PBEsol+SOC predicts that CoCrMn2 (space group P4/mmm) (remark: doubtful) has a magnetic moment of 1.21 μ_B/atom.
r2SCAN predicts that Sb substituting for Pb in Pb3Zn3V2TeO14 (space group P321) (1 in 6) has an a-axis lattice constant of 8.642 angstrom, a lattice constant c of 5.178 angstrom, an average bond length at the dopant site (2 nearest neighbors) of 1.980 angstrom and a relative change in volume per atom of -0.483 %.
Experimentally, InTe (I4/mcm) has a bulk modulus of 28.7 GPa (high-pressure diffraction). PET-MAD-S 1.6+D3(BJ) (machine-learned potential) predicts that InTe (space group C2/m) has a K0 of 25 GPa.
r2SCAN gives a film with its surfaces parallel to the (110) planes of Hf2PdPt3 (t ≈ 7 Å, outermost Pd atoms replaced with Au) an E_vac − EF of 4.47 eV.
BLYP predicts that Mg6LaCu2 (space group P4/mmm) has a near-Fermi-level density of states (DOS, window half-width ≈ 0.4 eV) of 0.545 states/eV per atom.
HSE06 gives a tin substitutional on magnesium (site 1 of 2) in Ba5Mg4Sr (space group P4/mmm) (on 1 of 16 sublattice sites) (remark: doubtful) a substitution energy of -1.29 eV.
HSE12 predicts that the (100) surface of RhSn4 (space group P4/nbm) (12.6 Å film) has a near-Fermi-level density of states (DOS, window half-width ≈ 0.2 eV) of 0.362 states/eV per atom.
r2SCAN+SOC gives P substituting for Te in Cd3HgSe2Te2 (space group Amm2) (1 in 8) (remark: doubtful: it includes the strain energy of another functional's geometry) a substitution energy of 1.47 eV.
HSE06 gives the (110) surface of Fe5CoNi4 (space group P4/mmm) (5.2 Å film) a calculated band gap of 0.00 eV.
HISS+SOC gives Ir2La3 (space group R-3) a near-Fermi-level density of states (DOS, window half-width ≈ 0.4 eV) of 0.608 states/eV per atom.
r2SCAN gives W substituting for Cr in C11b Cr2Al (space group I4/mmm) (1 in 18) an a-axis lattice constant of 2.951 angstrom, a lattice constant c of 8.654 angstrom, an average bond length at the dopant site (4 nearest neighbors) of 2.453 angstrom and a relative change in volume per atom of 1.692 %.
r2SCAN+D3(BJ)-ATM predicts that neutral antisite niobium on the platinum sublattice (next to 3 Nb and 9 Pt) in NbPt7 (space group C2/m) (Pt-rich case, periodic cell with 32 atoms) has a formation energy of 2.46 eV.
HSE12s gives MgZrRh (space group P4/nmm) a near-Fermi-level density of states (DOS, window half-width ≈ 0.2 eV) of 0.394 states/eV per atom.
HSE06 predicts that the (10-11) surface of Ni2Se3 (space group R-3c) (5.0 Å film) has an E_vac − EF of 5.40 eV.
LDA gives AgNi6S8 (space group R-3) a near-Fermi-level density of states (DOS, window half-width ≈ 0.4 eV) of 0.587 states/eV per atom.
r2SCAN+SOC predicts that the (101) surface of Nb2Si (space group I4/mcm) (t_film = 7.8 Å) has a near-Fermi-level density of states (DOS, window half-width ≈ 0.2 eV) of 0.796 states/eV per atom.
PBEsol gives a film with its surfaces parallel to the (010) planes of Co2Ge3 (t ≈ 10 Å, outermost Ge atoms replaced with Al) a calculated band gap of 0.00 eV.
GAM gives an aluminum substitutional on magnesium (site 2 of 3) in Ba2GaMg4Sn3 (space group C222) (on 1 of 12 sublattice sites) (remark: doubtful: it includes the strain energy of another functional's geometry) a substitution energy of 0.83 eV.
r2SCAN+SOC gives a neutral Ga vacancy (4-fold site) in Sr2Au4InGa3 (space group P-4m2) (30-atom cell, from the pure elements) (remark: doubtful: it includes the strain energy of another functional's geometry) a formation energy of 1.02 eV.
rVV10 predicts that SSe15Ta4Zr4 (space group P3m1) has a near-Fermi-level density of states (DOS, window half-width ≈ 0.4 eV) of 0.401 states/eV per atom.
PBEsol predicts that Au4Ba2Ge3Zn (space group P-4m2) has a formation energy per atom of -0.55 eV per atom.
MACE-MPA-0 (machine-learned potential) predicts that Sr3Al2Sn4 (space group C2/m) has a formation energy per atom of -0.46 eV per atom.
r2SCAN+D3(BJ) predicts that a 2D sheet of AsClSe (space group P21/m) (1 layer thick) has a conduction band minimum below the vacuum level of 4.90 eV.
GAM predicts that a neutral S vacancy in Co2AuS4 (space group I41/amd) (28-atom cell, from the pure elements) (remark: doubtful: it includes the strain energy of another functional's geometry) has a formation energy of 0.42 eV.
r2SCAN predicts that a neutral native lanthanum interstitial in Ge2La2Sc (space group P4/mbm) (30 atoms per supercell) has a greatest distance moved by any host atom of 1.195 angstrom.
r2SCAN gives a manganese substitutional on scandium in NiScZn4 (space group Pmma) (on 1 of 4 sublattice sites) a substitution energy of 1.70 eV.
PBEsol predicts that the (100) surface of GdMn2Si2 (space group I4/mmm) (t_film = 5.8 Å) has a near-Fermi-level density of states (DOS, window half-width ≈ 0.2 eV) of 0.928 states/eV per atom, a spin polarisation in the vicinity of the Fermi level of -28.16 % and a maximum local spin moment of 6.876 μB.
r2SCAN gives the (10-10) surface of Sc4RuZnGa2 (space group R-3m) (4.0 Å film) an E_vac − EF of 3.42 eV.
PBEsol predicts that the (001) surface of AgAu6In3 (space group P21/m) (t_film = 10.1 Å) has an E_surf of 0.71 J/m^2.
PBEsol predicts that a neutral Ni interstitial in Ni (space group Fm-3m) (27-atom cell, from the pure elements) (remark: doubtful: two programs disagree under PBEsol) has a formation energy of 5.93 eV.
TM predicts that Sc4Cu3AuGa4 (space group Pm) has a near-Fermi-level density of states (DOS, window half-width ≈ 0.4 eV) of 0.561 states/eV per atom.
HSE06 gives an arsenic substitutional on sulfur (site 3 of 3) in PtS3TeZr (space group P3m1) (with 8.33% arsenic) a calculated energy gap between occupied and unoccupied states of 0.000 eV.